DFT results

r2SCAN+rVV10, for the best-conducting or the mean polarisation gives Hf₂SnC MAX phase (remark: above a zero of ε1 at 1.67 eV that is too damped to count) an energy of the first plasmon for the polarisation of highest conductivity or averaged over polarisations of 18.24 eV.
DFT-HSE06 gives GaBN2 (I-42d) an E_form of -0.7 eV/atom.
r2SCAN, of the electrons alone, at long wavelengths predicts that Ga3S4 (Pnnm) has a refraction index of 2.383 and a double refraction of 0.088.
DFT-r2SCAN gives KTaW₂O₉ (C2) an electronic contribution to the dielectric constant of 4.63, a lowest optical phonon frequency of -33 cm^-1, a maximum phonon frequency ω_max at Γ (with NAC) of 989 cm^-1, a highest principal index of refraction of 2.20 and a largest principal value of Z*(Ta) of 10.25 e.
a learned potential, harmonic, on a structure that the potential relaxed and DFT didn't predicts that K₆CdTe₄ (R3m) has a wavenumber of the lowest-lying q = 0 optical phonon computed with an ML potential (negative for an unstable mode) of -40 cm^-1, a MLIP highest zone-center phonon frequency without the non-analytical correction of 163 cm^-1, a MLIP-predicted frequency of the softest cell-doubling mode (negative for an unstable mode) of -43 cm^-1, a frequency of the most unstable phonon mode with a machine-learned interatomic potential (negative, or 0 if all modes are stable) of -43 cm^-1 and a highest phonon frequency from a machine-learned interatomic potential of 173 cm^-1.
r2SCAN+rVV10 predicts that LiMg₄Sn₂B₆ (P3̄m1) has a magnetic moment per atom of 0.0 μB/atom.
time-dependent r2SCAN gives HfOs₃B (Pm3̄m) a TDDFT principal electron energy-loss peak position of 24.8 eV.
DFT-HSE06 predicts that BiAlTeO₆ (Pna2₁) has a magnetic moment per atom of 0.0 μB/atom.
r2SCAN+rVV10 predicts that Mg4Rh2ZnSn (P-4m2) has an E_form of -0.3 eV/atom.
r2SCAN, of the electrons alone, at long wavelengths gives LiSrP (P6₃/mmc) a double refraction of 0.239 and a refraction index of 2.641.
the Bethe-Salpeter equation (on r2SCAN's bands) predicts that tetragonal YOCl (P4/nmm) (gap: G0W0) has an E_b^BSE (lowest singlet exciton) of 0.623 eV, an E(first bright exciton) − E(S_1) of 0.000 meV, a total oscillator strength per unit volume of the lowest-energy bright exciton of 0.58 per nm³ and a ΔE_ST of 51.0 meV.
DFT-r2SCAN predicts that SrPt₃In₂ (P6mm) has a calculated density of 11.80 g/cm3, a crystal binding energy relative to isolated atoms of 4.72 eV/atom and an electronic DOS g(E_F) of 0.254 per eV per atom.
r2SCANh gives InSnF₃ (P4mm) an E_form of -2.1 eV/atom.
DFT-PBE gives SrYS₂ (P4/nmm) a lowest intraband plasma frequency over all polarization directions of 1.05 eV, a largest principal plasma frequency of 4.44 eV, a root mean square Fermi velocity of 6.80 10⁵ m/s, a ρλ product of 25.8 10⁻¹⁶ Ω m², a minimum ρλ over the transport axes of 17.9 10⁻¹⁶ Ω m² and a resistivity times electron mean free path along the axis where the product is largest of 224.1 10⁻¹⁶ Ω m².
vdW-DF-cx gives CsTh₂Te₆ (Immm) a cell volume per atom of 37 Å³ per atom.
DFT-r2SCAN gives LiRu2Rh2 (R3m) a calculated density of 10.17 g/cm3, a crystal binding energy relative to isolated atoms of 5.06 eV/atom and an electronic DOS g(E_F) of 0.756 per eV per atom.
r2SCAN+D4 predicts that SbOF (P212121) has a magnetic moment per atom of 0.0 μB/atom.
r2SCAN, at 300 K with vibrations gives SrSiF₆ (R3̄m) a V(300 K) from r2SCAN with phonon contributions of 11.92 Å³ per atom.
DFT-r2SCAN gives K2PdP2 (Cmcm) a cell volume per atom of 28 Å³ per atom. In experiments on K2PdP2 (Cmcm), the volume is 26.05 Å³/atom (diffraction).
an optimally tuned hybrid (PBE-based, with a spin-orbit correction) predicts that Mg₃Si₂Te₆ (P3̄1c) has a calculated lowest direct band gap minus fundamental band gap from the optimally tuned hybrid of 0.00 eV.
r2SCAN+D4 gives I-phase Cu₂MoS₄ an E_form of -0.5 eV/atom.
linear response in r2SCAN gives MoZnAl₂ (I4/mmm) an EPC constant λ of 0.44.
DFT-HSE06 gives BaTiS3 (Cmc21) a calculated minimum vertical gap between the valence and conduction bands of 0.71 eV. As measured, BaTiS3 (hexagonal, P63cm) has a band gap of 0.3 eV (approximate value).
DFT-HSE06 gives thortveitite-type Sc₂Ge₂O₇ a calculated electronic band gap of 6.3 eV.
r2SCAN with independent particles and HSE06's gap, at 589 nm predicts that AgMoO₂(AsO₄) (Pnma) has a refractive-index anisotropy Δn at 589 nm (when below the direct energy gap) of 0.288 and an index of refraction at λ = 589 nm (if hν is below the direct bandgap) of 2.21.
r2SCAN, for the best-conducting or the mean polarisation gives KBaNb₂O₆ (Fm3̄m) an energy of the first plasmon for the polarisation of highest conductivity or averaged over polarisations of 1.76 eV.
DFT-r2SCAN gives SnSeS (P2₁/m) a calculated electronic band gap of 1.1 eV. In the lab, SnSeS (alloy, P-3m1) shows a band gap of 1.59 eV (nanostructure, diffuse reflectance).
DFT-r2SCAN gives W2MoMn3B4 (Amm2) an E_form of -0.4 eV/atom.
DFT-HSE06 gives Sr₂GeO₄ (Fddd) a calculated electronic band gap of 5.2 eV.
DFT-r2SCAN predicts that TiAs2 (I4/mcm) has a calculated density of 6.41 g/cm3, an energy relative to the most stable decomposition products of 53 meV/atom, a crystal binding energy relative to isolated atoms of 4.13 eV/atom and an electronic DOS g(E_F) of 0.17 per eV per atom.
r2SCAN+rVV10 gives SnClF (Pna21) an E_form of -1.8 eV/atom.
DFT-r2SCAN gives KZr₃C₂O₂ (R3̄m) (wavelength: 633, thickness: 10) a lowest principal plasma energy of 0.32 eV, a photon-energy span of the optically clear window above the lowest-lying plasmon mode of 0.06 eV, a reflectivity at 633 nm of 38 %, a Q_LSP (−ε′/ε″) at 633 nm of 0.00, a lightness in CIE L*a*b* colour space of 63 and a red–green coordinate a* of 6.